* SrMgHfZrO6 in Pmm2, No. 25: mBJ calculated band gap 4.43 eV
* MgCdGa4O8 in F-43m, No. 216: MACE-MPA-0 (machine-learned potential) longitudinal speed of sound in a polycrystal 6.466 km/s, transverse speed of sound in a polycrystal 3.307 km/s, elastic Debye temperature 490.9 K
* TaS2 (tantalum disulphide), isolated sheet: PBEsol+SOC work function 5.93 eV
* YAlO3 (yttrium monoaluminate) in R32, No. 155: HSE06@PBE calculated smallest direct gap 6.163 eV
* Mn2CoPd in P4/mmm, +1% uniaxial strain along [001]: GGA-PBEsol magnetic moment 2.24 μB per atom
* ordered WSe0.5Te1.5 in P3m1, No. 156: LDA formation energy -0.14 eV per atom
* Ga2S2Se in P-3m1, No. 164, at a pressure of 1 GPa: PBE+D3(BJ) (remark: doubtful) shortest distance from Se to its first shell of neighbours 2.307 Å, longest distance from Se to its first shell of neighbours 2.307 Å
* AuO2 (gold dioxide) in Fm-3m, No. 225: GGA-PBEsol density of states within about 0.2 eV of the Fermi level 0.793 states/eV per atom, mean Fermi velocity 3.375 10⁵ m/s, energy relative to the Fd-3m structure 154.0 meV/atom
* NbMoPt2 in Pm, No. 6: r²SCAN volume 15.8 Å³ per atom
* BaCuF4 in Cmc21, No. 36, ε_[100] = -2%, uniaxial: GGA-PBEsol (remark: doubtful) mean transverse strain 0.862 %
* FeB (iron monoboride) in Cmcm, No. 63: GGA-PBE volume 8.0 Å³ per atom; vs expt.: FeB (Pnma): volume 8.23 Å³/atom (300 K, diffraction)
* SrPd2Ga2 in I4/mmm, No. 139: MACE-MPA-0 (machine-learned potential) elastic constant C44 26.35 GPa, Poisson's ratio (Hill average) 0.333, longitudinal speed of sound in a polycrystal 3.513 km/s, transverse speed of sound in a polycrystal 1.756 km/s, elastic Debye temperature 213.1 K